DFT results

Task: estimate the DFT-PBEsol result for ZnPtF6 (space group R-3) (+0.5% uniaxial strain along [11-20]).
Answer: a-axis length 4.996 Å, unit-cell parameter c 13.70 Å, mass density 6.285 g/cc, mean nearest-neighbour (NN) spacing 1.952 Å, shortest Zn nearest-neighbour distance 2.021 Å and longest Zn bond length in the first coordination shell 2.022 Å
When unstrained ZnPtF6 (LiSbF6 type, R-3) is measured, the density is 6.31 g/cm³ (powder). When unstrained ZnPtF6 (R-3) is measured, a = 4.98, c = 13.82 Å (diffraction).

Q: What does DFT-PBEsol give for Mg5Cd3S8 (space group P222) (-0.5% [100] uniaxial strain)?
A: The a-axis length is 5.666 Å, the b-axis length is 5.738 Å, the unit-cell parameter c is 11.47 Å, the mass density is 3.184 g/cc, the mean nearest-neighbour (NN) spacing is 2.459 Å and the shortest S nearest-neighbour distance is 2.442 Å.